Computed values

CuAlHf2N4 [P3m1]
functional: r²SCAN
modulus of rigidity: 76 GPa
Young's modulus: 204 GPa

K<sub>3</sub>ScBr<sub>6</sub> [R-3]
functional: HSE
calculated bandgap energy: 4.83 eV

Mg<sub>15</sub>BeO<sub>16</sub> [Cm]
functional: r2SCAN0
formation enthalpy: -2.96 eV per atom

MgMoO<sub>4</sub> [P-1]
functional: r2SCAN, at 300 K with vibrations
r2SCAN volume at 300 K including vibrational effects: 13.26 Å3/atom
observed: MgMoO4 (C2/m): volume = 13.23 Å³/atom (293 K, diffraction)